First-principles data

In experiments on unstrained S2W (2H, P63/mmc), a = 3.154 Å. In experiments on unstrained S2W (P63/mmc), the density is 7.51 g/cm³.
Task: estimate the PBE+D3(BJ) result for hexagonal S$_2$W in No. 194 (+2.4% equibiaxial strain in (0001)).
Answer: a-axis lattice constant 3.229 Å, unit-cell edge length c 12.03 Å, mass per unit volume 7.581 g/cm3, mean nearest-neighbour distance 2.424 Å, shortest S nearest-neighbour distance 2.424 Å and distance from S to its farthest first-shell neighbor 2.424 Å

Q: What does PET-OMat-S (machine-learned potential) give for orthorhombic LaLiP$_2$Pb in No. 47?
A: The Hill shear modulus is 18.19 GPa and the polycrystalline Young's modulus (Hill) is 49.32 GPa.

Task: estimate the GGA-PBE result for tetragonal La$_3$N$_3$O$_4$Ti$_2$ in No. 119 (uniaxial strain ε = -2% along [110]).
Answer: computed direct gap E$_g$,dir 1.056 eV

Q: What does HSE give for tetragonal AlBIn$_2$N$_4$ in No. 82?
A: The computed direct gap E$_g$,dir is 2.638 eV.

Task: estimate the LAK result for trigonal BIn$_2$N$_3$ in No. 156.
Answer: average volume per atom 12.9 A^3/atom

Task: estimate the PBE+D3(BJ) result for orthorhombic Bi$_3$GaIn$_2$ in No. 21 (-0.8% equibiaxial strain in (100)).
Answer: density of states within about 0.4 eV of the Fermi energy 0.365 states/eV per atom

Q: What does rev-vdW-DF2 give for tetragonal Br$_2$Te in No. 136 (P = 4 GPa)?
A: The average volume per atom is 33.0 A^3/atom.

Task: estimate the GGA-PBEsol result for a two-dimensional (2D) nanosheet of MgO.
Answer: mean nearest-neighbour distance 2.033 Å, vertical height h between the lowest and highest atoms 2.210 Å, a-axis lattice constant 2.874 Å and average of the 3 shortest interatomic distances from the Mg site 2.033 Å

Q: What does MACE-MPA-0 (machine-learned potential) give for tetragonal Hg$_2$SeSn$_2$Te$_3$ in No. 123?
A: The K$_0$ is 39 GPa.

Task: estimate the r²SCAN result for elpasolite AgBiBr$_6$Cs$_2$.
Answer: hole effective mass m$_h$* harmonically averaged over directions 0.391 m₀

Measurements on ClCu (F-43m) find a band gap of 3.3 eV (at the zone centre).
Q: What does GW (G0W0 from PBEsol) give for γ-ClCu?
A: The computed energy band gap is 1.40 eV.

Task: estimate the GGA-PBEsol result for a sheet of HfZrTaSe6 (+1.5% biaxial strain in its plane).
Answer: WF 4.99 eV

Q: What does PET-OMAD-S (machine-learned potential) give for MgCdC12 in P6/mmm (remark: without LO-TO splitting)?
A: The highest-frequency Γ mode without LO–TO splitting is 1425 1/cm.

Q: What does GGA-PBEsol give for orthorhombic Ag$_2$BrI in No. 38?
A: The mass per unit volume is 6.689 g/cm3, the mean nearest-neighbour distance is 2.778 Å, the a-axis lattice constant is 4.000 Å, the lattice constant b is 3.850 Å, the unit-cell edge length c is 13.62 Å and the average of the 6 shortest interatomic distances from the I site is 2.960 Å.

Task: estimate the GGA-PBE result for tetragonal Mg$_7$V in No. 139 (-2.4% equibiaxial strain in (110)).
Answer: a-axis lattice constant 6.300 Å, unit-cell edge length c 8.505 Å, mass per unit volume 2.178 g/cm3, mean nearest-neighbour distance 3.036 Å, shortest Mg nearest-neighbour distance 3.036 Å and distance from Mg to its farthest first-shell neighbor 3.150 Å

Q: What does MS2 give for trigonal LuO$_3$Y in No. 156 (remark: doubtful)?
A: The effective mass of electrons is 0.81 m₀.

Measurements on HfO2 (P21/c) find a volume of 11.53 Å³/atom (diffraction).
Task: estimate the WC result for monoclinic HfO$_2$.
Answer: average volume per atom 11.4 A^3/atom

Q: What does GGA-PBE give for trigonal Te ([11-20] axis strained by -2.25%, remaining dimensions unchanged)?
A: The strain energy E$_s$ is 2.092 meV/atom and the axial stress under uniaxial loading (tensile positive) is -0.884 GPa.

As measured, K2Se (cubic, Fm-3m) has a density of 2.29 g/cm³ (298 K).
Task: estimate the LDA result for hexagonal K$_2$Se in No. 194.
Answer: mass per unit volume 3.049 g/cm3, mean nearest-neighbour distance 3.212 Å, a-axis lattice constant 5.320 Å, unit-cell edge length c 6.985 Å and average of the 3 shortest interatomic distances from the Se site 3.071 Å

Q: What does r²SCAN give for cubic Sb$_2$Zn$_3$ in No. 224 (P = 3 GPa)?
A: The average volume per atom is 23.6 A^3/atom.

Experiment gives unstrained Fe3Pt (Pm-3m) a volume of 12.97 Å³/atom (diffraction).
Task: estimate the PET-OMat-S (machine-learned potential) result for L12 Fe$_3$Pt in No. 221 (uniaxial strain ε = +2% along [001]).
Answer: average volume per atom 13.1 A^3/atom

Task: estimate the GGA-PBEsol result for monoclinic BiLi$_6$O$_8$Sb in No. 3 (remark: doubtful).
Answer: hole effective mass m$_h$* harmonically averaged over directions 1.895 m₀

When unstrained KTa0.5Nb0.5O3 (alloy) is measured, the band gap is 3.6 eV.
Q: What does HSE give for rhombohedral K$_2$NbO$_6$Ta in No. 160 (+1.5% equibiaxial strain in (0001))?
A: The computed energy band gap is 3.68 eV.

Q: What does WC give for triclinic AsO$_8$SbV$_2$ in No. 1 (remark: doubtful: it includes the strain energy of another functional's geometry)?
A: The formation energy from the elements is -1.82 eV atom⁻¹.

Q: What does HSE06@PBE give for tetragonal CdMg$_2$Te$_4$Zn in No. 111 (uniaxial strain ε = +1% along [100])?
A: The computed energy band gap is 2.32 eV.

As measured, AsFe (Pnma) has an ordered moment of 0.5 μB (MnP type, for Fe, double-helical spin order).
Task: estimate the LDA result for MnP-type AsFe (remark: doubtful: the smearing may have much effect on the result).
Answer: largest local magnetic moment (spin contribution) 0.841 Bohr magnetons

Task: estimate the r²SCAN+D4 result for monoclinic As$_2$GaIn$_2$P in No. 8 (-2% equibiaxial strain in (001)).
Answer: strain energy E$_s$ 7.588 meV/atom and mean biaxial stress (tension positive) -2.447 GPa

Task: estimate the GGA-PBEsol result for trigonal C$_3$Mo$_2$Nb$_3$Ti in No. 156 (remark: doubtful: it includes the strain energy of another functional's geometry).
Answer: formation energy from the elements -0.46 eV atom⁻¹

In experiments on unstrained Ag2O (cubic, Pn-3m), the density is 7.2 g/cm³ (298 K).
Task: estimate the GGA-PBEsol result for cubic Ag$_2$O in No. 224 (-1% equibiaxial strain in (001)).
Answer: mass per unit volume 7.399 g/cm3, mean nearest-neighbour distance 2.037 Å, shortest O nearest-neighbour distance 2.037 Å, distance from O to its farthest first-shell neighbor 2.037 Å and out-of-plane strain normal to (001) 1.971 %

Q: What does r²SCAN give for tetragonal LaO$_2$SV in No. 123 (remark: doubtful: it includes the strain energy of another functional's geometry)?
A: The formation energy from the elements is -2.49 eV atom⁻¹.

Task: estimate the GGA-PBE result for orthorhombic Cr$_4$FeMgO$_8$ in No. 44 (uniaxial strain ε = -0.75% along [100]).
Answer: magnetization M 0.29 μB/atom

Q: What does PET-OMat-S (machine-learned potential) give for rhombohedral CuFeSe$_2$ in No. 166 (initialized in the R-3m phase)?
A: The elastic stiffness constant C$_{44}$ is 22.37 GPa, the Poisson's ratio ν$_H$ in the Hill approximation is 0.357, the longitudinal sound speed in the polycrystalline material is 3.845 km s⁻¹, the aggregate shear-wave velocity V$_S$ is 1.814 km s⁻¹ and the Debye temperature from elastic constants is 236.8 K.